Computed values

PBEsol gives tetragonal GdSb$_2$O$_4$Cl in P4/mmm, tetragonal a bulk elastic modulus of 85 GPa.

PET-OMat-S (machine-learned potential) predicts that gamma-Nb4N3 in I4/mmm (+1.5% uniaxial strain along [110]) has a ΔE vs. the undeformed cell of 2.433 meV atom⁻¹ and a uniaxial stress σ (positive in tension) of 4.084 GPa.

LDA predicts that rhombohedral rubidium iodide RbI in R3m, rhombohedral has a directionally averaged hole effective mass (harmonic mean) of 1.221 mₑ.

r2SCAN predicts that monoclinic Ge in C2/m, monoclinic has an atomic volume of 23.8 Å3/atom. Measurements on Ge (Fd-3m) find a volume of 22.63 Å³/atom (298 K, diffraction).

r2SCAN gives Al3B3Sb4As2 in P3m1 (-1.6% biaxial strain in the (0001) plane) an a of 3.860 Å, a c-axis length of 19.79 Å, a mass per unit volume of 4.879 g cm⁻³, an average nearest-neighbor distance ⟨d$_{NN}$⟩ of 2.331 Å, a shortest bond length from Al to its first coordination sphere of 2.406 Å and a maximum first-shell Al–neighbour separation r$_{max}$ of 2.668 Å.

PET-OMat-S (machine-learned potential) gives Pb3Au2Zn2P4 in P-3m1 a lowest ω$_{opt}$(Γ) (< 0 if imaginary) of 19.98 cm^-1.

r2SCAN gives monoclinic zirconium cobalt ruthenium silicide Zr$_2$CoRuSi$_2$ in C2/m, monoclinic a formation energy from the elements of -0.85 eV atom⁻¹.

MACE-MPA-0 (machine-learned potential) predicts that orthorhombic Co-Cu compound Co$_7$Cu in Imm2, orthorhombic has a formation energy from the elements of 0.05 eV atom⁻¹.

HSE06 gives rhombohedral potassium aluminum tantalum oxide KAl$_2$TaO$_6$ in R$\bar{3}$, rhombohedral a formation energy from the elements of -2.72 eV atom⁻¹.

HSE06 predicts that Zr2CrMnCo2 in Cmcm (-3% biaxial strain in the (100) plane) (remark: doubtful: it relaxed to a cell whose proportions differ from the given one's by over 8%) has an average DOS within approximately ±0.4 eV of the Fermi level of 0.542 states/eV per atom, a spin polarization near the Fermi level of -12.46 %, a highest spin magnetic moment among all atomic sites of 3.791 Bohr magnetons, a ΔE vs. the undeformed cell of 23.37 meV atom⁻¹ and a mean in-plane stress σ$_∥$ (positive = tensile) of -7.038 GPa.

TM predicts that monoclinic lanthanum scandium antimonide La$_5$ScSb$_6$ in C2/m, monoclinic has an average DOS within approximately ±0.4 eV of the Fermi level of 0.198 states/eV per atom.

PBEsol predicts that orthorhombic Ru-Ir-Co compound Ru$_3$Ir$_4$Co in Amm2, orthorhombic has an average DOS within approximately ±0.2 eV of the Fermi level of 1.045 states/eV per atom.

r2SCAN predicts that V3Ru4Zn in R-3m has a bulk elastic modulus of 260 GPa.

rev-vdW-DF2 predicts that YInCl6 in C2 has an atomic volume of 28.0 Å3/atom.

r2SCAN gives monoclinic yttrium indium nitride YInN$_2$ in C2/m, monoclinic a directionally averaged hole effective mass (harmonic mean) of 0.629 mₑ.

PBEsol predicts that CsSnI2Br in Pmmm (started as P21/m) has a total energy with respect to the Pmmm structure of -0.010 meV atom⁻¹.

LDA predicts that W2N in P-31m (remark: doubtful: it includes the strain energy of another functional's geometry) has a formation energy from the elements of -0.32 eV atom⁻¹. Experiment gives W2N (Fm-3m) a formation enthalpy of -17.2 kcal/mol, or -0.249 eV/atom (298 K).

MACE-MPA-0+D3(BJ) (machine-learned potential) gives SnSSe in Pmc21 a formation energy from the elements of -0.48 eV atom⁻¹.

BEEF-vdW predicts that tetragonal Ti-Mn-Ag compound TiMnAg$_6$ in P4/mmm, tetragonal has a formation energy from the elements of 0.19 eV atom⁻¹.

MACE-MPA-0 (machine-learned potential) predicts that rhombohedral Ag$_2$FeSe$_2$O$_6$ in R$\bar{3}$m, rhombohedral (remark: not the ground state; without LO-TO splitting) has a highest phonon wavenumber at q = 0 (without LO–TO splitting) of 744 cm^-1.

r2SCAN gives orthorhombic Cr-Mn-Ni compound CrMn$_3$Ni$_2$ in Amm2, orthorhombic (+0.8% biaxial strain in the (001) plane) an atomic volume of 10.6 Å3/atom.

SOGGA gives monoclinic Cu$_2$Ni$_2$TeO$_6$ in C2/m, monoclinic an average DOS within approximately ±0.4 eV of the Fermi level of 0.295 states/eV per atom, a spin polarization near the Fermi level of 2.88 % and a highest spin magnetic moment among all atomic sites of 1.456 Bohr magnetons.

r2SCAN predicts that trigonal Ti-Mo-Pd compound Ti$_3$MoPd$_2$ in P$\bar{3}$m1, trigonal (at 8 GPa) has a ΔV/V$_0$ of -4.088 %.

r2SCAN predicts that cubic Cr-Fe-Rh compound CrFe$_4$Rh in F$\bar{4}$3m, cubic (+1.5% biaxial strain in the (001) plane) (remark: doubtful) has an atomic orbital magnetic moment (most magnetic element) of -0.036 Bohr magnetons, a ΔE vs. the undeformed cell of 5.387 meV atom⁻¹ and a mean in-plane stress σ$_∥$ (positive = tensile) of 4.242 GPa.

OFR2 predicts that monoclinic chromium tantalum zirconium boride CrTa$_4$ZrB$_6$ in P2/m, monoclinic has an average DOS within approximately ±0.4 eV of the Fermi level of 0.287 states/eV per atom.

vdW-DF2 predicts that CsCl-type CsBr in Pm-3m (remark: doubtful) has a directionally averaged hole effective mass (harmonic mean) of 1.422 mₑ.

LDA gives tetragonal ordered In$_{0.5}$Ga$_{0.5}$Sb in P4/mmm, tetragonal (+1% uniaxial strain along [110]) an atomic volume of 25.4 Å3/atom.

PBEsol+D3(BJ) gives hexagonal ordered Mg$_{0.5}$Zn$_{0.5}$Se in P$\bar{6}$m2, hexagonal (+3% uniaxial strain along [0001]) (remark: doubtful: the gap is so narrow that the bands may be crossed or inverted) a computed minimum vertical band gap of 0.044 eV.

HSE06 predicts that orthorhombic Rb$_4$F$_3$Br in Pmmm, orthorhombic has an atomic volume of 28.5 Å3/atom.

PBEsol gives FeMnCo2Pd8 in P-31m an atomic volume of 13.7 Å3/atom.

BLYP predicts that rhombohedral magnesium iron fluoride MgFeF$_6$ in R$\bar{3}$, rhombohedral has a spin polarization near the Fermi level of -13.67 % and a highest spin magnetic moment among all atomic sites of 2.568 Bohr magnetons.

Stillinger-Weber (force field) predicts that trigonal Cd$_2$ZnS$_2$Se in P3m1, trigonal (at 1.5 GPa) has a lowest ω$_{opt}$(Γ) (< 0 if imaginary) of 73.34 cm^-1.